Calculations on a Cr substitutional on Pt (Cr_{Pt}) (site 2 of 2) in monoclinic HfSnPt2Se8 (hafnium tin platinum selenide) [P2/m] (substitution level 1/4) with HSE (remark: doubtful: the moment doesn't fit the electron count, so bands are partly filled on this k-mesh) yield a computed largest eigenvalue gap in the neighborhood of the Fermi level of 0.605 eV, a computed highest occupied to lowest unoccupied eigenvalue gap of 0.000 eV, a cell spin magnetic moment of 2.75 μ_B and a maximum local spin moment of 3.122 μ_B.

In experiments on Ni3V2O8 (Cmce), the band gap is 2.29 eV (Kagome staircase, single crystal, 300 K, optical absorption) and the ordered moment is 2.28 μB (single crystal, for Ni, 0.1 K, single-crystal neutron diffraction). Calculations on Ni3V2O8 [Cmce] with RS-DDH yield a computed largest eigenvalue gap in the neighborhood of the Fermi level of 2.875 eV, a computed highest occupied to lowest unoccupied eigenvalue gap of 2.875 eV and a maximum local spin moment of 1.684 μ_B.